DFT results

Q: What does r²SCANh give for Na2Cu3O4 (Pnma, orthorhombic)?
A: The formation energy is -1.1 eV/atom.

Task: estimate the r²SCAN+U result for CrMoF7 (P21).
Answer: average volume per atom 14 Å³/atom

Q: What does DFT (r2SCAN) give for a (100)-oriented surface of ErCrCoSi2 (Cmme, orthorhombic)?
A: The work function φ is 3.0 eV.

Q: What does DFT (PBEsol) give for ScB (R-3m, rhombohedral)?
A: The average volume per atom is 13 Å³/atom.

Task: estimate the DFT (r2SCAN) result for LuScFe8B2 (P6/mmm, hexagonal).
Answer: formation energy -0.2 eV/atom

Q: What does r²SCAN+rVV10 give for LaCr3As3 (Pnma, orthorhombic)?
A: The formation energy is -0.6 eV/atom.

Q: What does r²SCAN+U give for SrFe2O5 (Pmc21)?
A: The largest atomic magnetic moment is 3.38 μB, the magnetization is 0.00 T, the absolute DOS spin polarization at EF is 0.00 % and the energy advantage of parallel spin alignment over the best alternative arrangement is -15 meV per magnetic atom.

Task: estimate the r²SCAN+rVV10 result for FeScSe3 (P21/m, monoclinic).
Answer: calculated density 4.69 g/cm^3, formation energy ΔEcp relative to the most competing phases 65 meV/atom and cohesion energy 4.56 eV/atom

Q: What does r²SCAN+U fit to orders, Monte Carlo give for ZnCo4Fe6GeO16 (Cm) (transition: Curie)?
A: The Curie temperature from exchange parameters fitted to energies of magnetic configurations is 215 K.

Task: estimate the DFT (PBEsol) result for TlYbZnCl7 (P-1, triclinic).
Answer: f-electron excitation energy to the unoccupied bands in the Hubbard-I approximation 7.1 eV

Task: estimate the r²SCAN+U+rVV10 result for CaCu3Tc4O12 (Im-3, cubic) (remark: the magnetic order is undecided).
Answer: total magnetic moment per atom 0.0 μ_B/atom

Task: estimate the r²SCAN+rVV10 result for Cu4SnTe4 (P-4, tetragonal).
Answer: calculated bandgap energy 0.0 eV

Task: estimate the DFT (r2SCAN) result for a (311)-oriented surface of MnBe2 (Fd-3m, cubic).
Answer: work function φ 4.5 eV

Task: estimate the DFT (r2SCAN) result for Ti5Si3 (I4/mcm, tetragonal).
Answer: average volume per atom 15 Å³/atom
Experiment gives Ti5Si3 (P63/mcm) a volume of 15.57 Å³/atom (diffraction).

Q: What does DFT (r2SCAN) give for MgZnNiPtS4 (P42nm, tetragonal)?
A: The formation energy is -0.8 eV/atom.

Task: estimate the DFT (r2SCAN) result for AgNbS3 (P31, trigonal).
Answer: calculated minimum direct band gap 1.04 eV

Q: What does HSE06 fit to orders give for YMn3O5 (P63/mmc, hexagonal) (transition: Néel)?
A: The HSE06 Weiss constant from a fit to ordered spin states is -384 K.

Q: What does DFT (r2SCAN) give for Sc2O3 (Pnma) (no spin)?
A: The calculated density is 4.05 g/cm^3 and the cohesion energy is 7.10 eV/atom.
Measurements on Sc2O3 (Ia-3) find a cohesive energy of 7.07 eV per atom (heats of formation). Measurements on Sc2O3 (cubic, Ia-3) find a density of 3.86 g/cm³ (293 K).

Q: What does r²SCAN+rVV10 give for AgCo2InTe6 (P21, monoclinic)?
A: The formation energy is -0.1 eV/atom.

Task: estimate the DFT (r2SCAN) result for IrSiO4 (C2).
Answer: average volume per atom 11 Å³/atom

Task: estimate the DFT (r2SCAN) result for the (11-24) surface of TaBeB (P63/mmc).
Answer: work function φ 4.5 eV

Task: estimate the DFT (r2SCAN) result for LiTi2Fe2Rh4Sn3 (I4/mmm, tetragonal).
Answer: shear modulus μ 70 GPa and Young's modulus 181 GPa

Q: What does DFT (r2SCAN) give for VSi6C6HS2 (P3m1, trigonal)?
A: The formation energy is -0.4 eV/atom.

Task: estimate the r²SCAN+U+rVV10 result for CoHfSnO6 (Pna21, orthorhombic).
Answer: total magnetic moment per atom 0.0 μ_B/atom

Q: What does DFT (r2SCAN) give for a (101)-oriented surface of V3CP (Pnma, orthorhombic)?
A: The surface formation energy is 2.1 J/m^2.

Q: What does DFT (r2SCAN) give for SrSnO (P3m1, trigonal)?
A: The total magnetic moment per atom is 0.0 μ_B/atom.

Q: What does DFT (r2SCAN) give for a (103)-oriented surface of Cs4Au4InBi (I-4, tetragonal) (remark: perhaps lowered by a distortion)?
A: The surface formation energy is 0.2 J/m^2.

Task: estimate the DFT (r2SCAN) result for ZnAl2SiO6 (Cmcm, orthorhombic).
Answer: average volume per atom 9 Å³/atom

Q: What does DFT (r2SCAN) give for marcasite-type MnSb2 (Pnnm)?
A: The calculated density is 6.85 g/cm^3, the formation energy ΔEcp relative to the most competing phases is 34 meV/atom, the cohesion energy is 2.90 eV/atom and the density of states at the Fermi energy is 0.34 per eV per atom.

Task: estimate the r²SCAN+U+rVV10 result for CrWF7 (P21, monoclinic) (remark: the magnetic order is undecided).
Answer: total magnetic moment per atom 0.2 μ_B/atom

Q: What does r²SCAN+rVV10 give for ScNbF7 (Fmmm, orthorhombic)?
A: The calculated bandgap energy is 2.6 eV.

Q: What does DFT (r2SCAN) give for TeO2 (P42/mnm)?
A: The average volume per atom is 14 Å³/atom.
In experiments on it, the volume is 14.50 Å³/atom (diffraction).